DFT results

| Formula | Space group | Case | expt. | Functional | Remark | Result |
|---|---|---|---|---|---|---|
| lanthanum niobate | P2/c | with the lattice vectors of YNbO₄ | LaNbO4 (C2/c): optical gap = 4.35 eV (from a fit that allows for excitons, at an unstated temperature, by diffuse reflectance, on a powder) | HSE06@PBE | - | calculated direct gap Eg,dir 5.791 eV |
| Ge₂SSe | P4/mmm | - | - | PET-OMAD-S (machine-learned potential) | - | bulk modulus B 65 GPa |
| cesium telluride | Fm3̄m | - | - | LDA | - | Poisson's ratio (Voigt–Reuss–Hill average) 0.365; speed of sound (longitudinal, polycrystalline) 2.151 km/s; isotropic aggregate VS 0.991 km/s; ΘD (elastic) 88.15 K |
| MoWO₅ | Amm2 | - | - | GGA-PBEsol | - | heat of formation -2.06 eV per atom |
| Ta₂S₅ | Pbam | - | - | MACE-MPA-0 (machine-learned potential) | - | heat of formation -0.64 eV per atom |
| WMoS₄ | P3̄m1 | - | - | GFN1-xTB (tight binding) | doubtful: it relaxed to a cell whose proportions differ from the given one's by over 8% | shear modulus (VRH average) 30.90 GPa; Hill-averaged Young's modulus 78.89 GPa; elastic stiffness constant C11 178.0 GPa; elastic stiffness constant C12 40.67 GPa; elastic stiffness constant C13 13.35 GPa |
| Ni8Ge3Si5 | Pm | - | - | r²SCAN | - | density of states within about 0.4 eV of the Fermi energy 0.272 states/eV per atom |
| Ta₃V₃GaGe | R3 | (101̄0) biaxial strain, ε = -0.75% | - | GGA-PBEsol | - | mean atomic volume 15.0 Å³ per atom |
| BaSr₃F₈ | Pm3̄m | - | - | GGA-PBE | - | static dielectric constant κ 8.3 |
| MnP-type palladium monosilicide | Pnma | (001) biaxial strain, ε = +0.75% | - | GGA-PBE | - | density of states within about 0.2 eV of the Fermi energy 0.249 states/eV per atom; energy difference ΔE with respect to the unstrained lattice 1.112 meV per atom; mean in-plane stress σ∥ (positive = tensile) 1.541 GPa |
| Y2ScInN4 | I-4m2 | - | - | PBE0 | - | calculated band gap 2.48 eV |
| ZrV₄Ni₅Sn₅ | R3m | - | - | GGA-PBE | - | heat of formation -0.17 eV per atom |
| HfTa₃NbC₅ | I4mm | - | - | SevenNet-l3i5 (machine-learned potential) | without LO-TO splitting | maximum zone-center phonon frequency (no LO-TO splitting) 626 cm^-1 |
| face-centered cubic gold | - | - | bulk modulus = 180 GPa (fcc) | EAM (force field) | - | bulk modulus B 167 GPa |
| hexagonal yttrium orthoaluminate | P6₃/mmc | - | - | GGA-PBEsol | - | calculated direct gap Eg,dir 3.878 eV |
| Cd2ZnSeTe2 | P3m1 | +1.5% biaxial strain in the (0001) plane, other dimensions held | - | GGA-PBEsol | - | lowest q = 0 optical phonon frequency ν_opt (minus sign if imaginary) 30.91 cm^-1 |